Calculated properties

According to DFT (LDA), Cs<sub>3</sub>HF<sub>2</sub> [No. 71] has a V/N of 26 Å^3/atom.
At the PET-OMat-S (machine-learned potential) level, CoFe [P2/c] shows a V/N of 11 Å^3/atom. In the lab, CoFe (Pm-3m) shows a volume of 11.66 Å³/atom (diffraction).
At the SevenNet-0 (machine-learned potential) level, orthorhombic-I hafnium oxide [No. 61] shows a V/N of 12 Å^3/atom. In the lab, it shows a volume of 11.04 Å³/atom (diffraction).
According to MACE-MPA-0 (machine-learned potential), SnSiO<sub>4</sub> [No. 31] has a V/N of 10 Å^3/atom.
According to PW91, TiAlSi [Fdd2] has a V/N of 15 Å^3/atom.
At the PET-OMAD-S (machine-learned potential) level, mercury zinc selenide (Hg<sub>4</sub>ZnSe<sub>5</sub>) [No. 160] shows a V/N of 27 Å^3/atom.
At the DFT-PBE level, Ti3GaAl2 [P2/m] shows a V/N of 16 Å^3/atom.
At the PET-OMat-S (machine-learned potential) level, zinc-blende CdSe [F-43m] shows a V/N of 30 Å^3/atom. When CdSe (P63mc) is measured, the volume is 28.05 Å³/atom (diffraction).
At the DFT-PBEsol level, gallium aluminum sulfide (GaAlS<sub>3</sub>) [No. 12] shows a V/N of 19 Å^3/atom.
According to DFT (LDA), platinum mercury silicide (PtHgSi<sub>2</sub>) [No. 164] has a V/N of 18 Å^3/atom.
According to DFT-PBEsol, GeFe<sub>2</sub>O<sub>4</sub> [No. 227] has a V/N of 10 Å^3/atom. In the lab, GeFe2O4 (Fd-3m) shows a volume of 10.63 Å³/atom (diffraction).
According to SevenNet-0 (machine-learned potential), CdMg5Se6 [P3m1] has a V/N of 28 Å^3/atom.
At the DFT-r2SCAN level, hafnium silicate [No. 109] shows a V/N of 10 Å^3/atom. In the lab, HfSiO4 (I41/amd) shows a volume of 10.73 Å³/atom (diffraction).
At the DFT (LDA) level, boron nitride [No. 187] shows a V/N of 9 Å^3/atom. Experiment gives BN (F-43m) a volume of 5.91 Å³/atom (diffraction).
At the DFT-PBEsol level, gamma-yttrium disilicate shows a V/N of 13 Å^3/atom. When Y2Si2O7 (C2/m) is measured, the volume is 12.91 Å³/atom (100 K, diffraction).
According to DFT-PBEsol, barium germanide (BaGe<sub>3</sub>) [No. 194] has a V/N of 25 Å^3/atom.